* Na2IrO3 (C2/m): HSE06+D3 volume 10.8 Å³/atom
* B33 PdZr: vdW-DF-cx volume 18.6 Å³/atom
* C15 Ir$_2$Y: DFT (PBE) volume 18.1 Å³/atom; vs experiment: volume 17.75 Å³/atom (diffraction)
* sodium trihydrogen selenite (P2$_1$/c, monoclinic): HSEsol volume 11.7 Å³/atom
* Tl$_6$SI$_4$ (P4/mnc, tetragonal): RPBE (remark: it relaxed far from the starting structure) volume 49.9 Å³/atom; vs experiment: volume 36.69 Å³/atom (293 K, diffraction)
* rutile (titania): r2SCAN+D3 volume 10.3 Å³/atom; vs experiment: volume 10.39 Å³/atom (300 K, diffraction)
* Sr(NO3)2 (Pa-3): HSE06+D3 volume 12.9 Å³/atom; vs experiment: volume 13.23 Å³/atom (diffraction)
* CoP3 (Im-3): r2SCAN meta-GGA volume 14.2 Å³/atom; vs experiment: volume 14.33 Å³/atom (diffraction)